[PBEsol] PbSb2O6-type O₆Sb₂Sr: bulk modulus = 97 GPa
[PET-OMat-S (machine-learned potential)] cubic Al₄AsSb₃ (space group P4̄3m): bulk modulus = 52 GPa
[PBEsol] monoclinic GeO₈Si₃ (space group C2): bulk modulus = 15 GPa
[PBE] cubic EuO (space group Fm3̄m): bulk modulus = 97 GPa [lab value: bulk modulus 107 GPa]
[PBEsol] orthorhombic O₈Sn₃W (space group Immm): bulk modulus = 162 GPa
[LDA] tetragonal InN₂Sc (space group P4/mmm): bulk modulus = 199 GPa
[PET-OMat-S (machine-learned potential)] Sn3GeSi2N8 (space group Pm): bulk modulus = 134 GPa
[SevenNet-l3i5 (machine-learned potential)] rhombohedral Al₃InO₆ (space group R3): bulk modulus = 201 GPa
[PBEsol] Mg6SeS5 (space group P31m): bulk modulus = 56 GPa
[PET-MAD-S 1.6 (machine-learned potential)] rhombohedral AlAuGa (space group R3̄m): bulk modulus = 96 GPa
[PET-OMat-S (machine-learned potential)] W2P3N (space group Cm): bulk modulus = 172 GPa
[r2SCAN] In3AlGa2N6 (space group P31m): bulk modulus = 163 GPa
[PBE+D3(BJ)] monoclinic BiBr₆Sb (space group C2): bulk modulus = 11 GPa
[GFN1-xTB (tight binding)] Ti7NbC4 (space group R3m): bulk modulus = 200 GPa
[MACE-MPA-0+D3(BJ) (machine-learned potential)] ZrSnS4 (space group Imma): bulk modulus = 51 GPa
[LDA] triclinic S₅Te₄ (space group P1): bulk modulus = 31 GPa
[PET-OMAD-S+D3(BJ) (machine-learned potential)] Bi2Sb2STe3Se2 (space group Pm): bulk modulus = 39 GPa
[PBEsol] monoclinic LiNaS₂ (space group C2/m): bulk modulus = 31 GPa
[MACE-MPA-0 (machine-learned potential)] monoclinic Lu₂NbO₈Ta (space group P2): bulk modulus = 112 GPa
[SevenNet-l3i5+D3(BJ) (machine-learned potential)] tetragonal AsO₈PSc₂ (space group I4̄m2): bulk modulus = 159 GPa
[SevenNet-0 (machine-learned potential)] tetragonal Al₅Cu₂Nb₂Rh₅ (space group P4mm): bulk modulus = 170 GPa
[SevenNet-l3i5 (machine-learned potential)] Ga3Al2P4As (space group R3m): bulk modulus = 75 GPa
[PET-OMAD-S (machine-learned potential)] zinc-blende GeSi: bulk modulus = 77 GPa
[PBEsol] SnSiO4 (space group Pnc2): bulk modulus = 215 GPa
[MACE-MPA-0 (machine-learned potential)] tetragonal Al₂AsSb (space group P4̄m2): bulk modulus = 60 GPa
[PET-OMAD-S (machine-learned potential)] tetragonal GeMoSi (space group I4mm): bulk modulus = 186 GPa
[SevenNet-0 (machine-learned potential)] Pb3Cd3Se2STe3 (space group Cm): bulk modulus = 45 GPa
[PBEsol] zinc-blende InP (space group F-43m): bulk modulus = 68 GPa [lab value: bulk modulus 71 GPa (from measured elastic constants)]
[r2SCAN+rVV10] hexagonal C₆Ge₂Si₃Sn (space group P6̄2m): bulk modulus = 87 GPa
[PET-MAD-S 1.6 (machine-learned potential)] half-Heusler GeHfPt (space group F4̄3m): bulk modulus = 155 GPa
[PET-OMat-S (machine-learned potential)] cubic AsIn₂P (space group P2₁3): bulk modulus = 50 GPa
[PET-OMAD-S (machine-learned potential)] tetragonal HfS₂Se₂Si₄Zr₃ (space group I4mm): bulk modulus = 120 GPa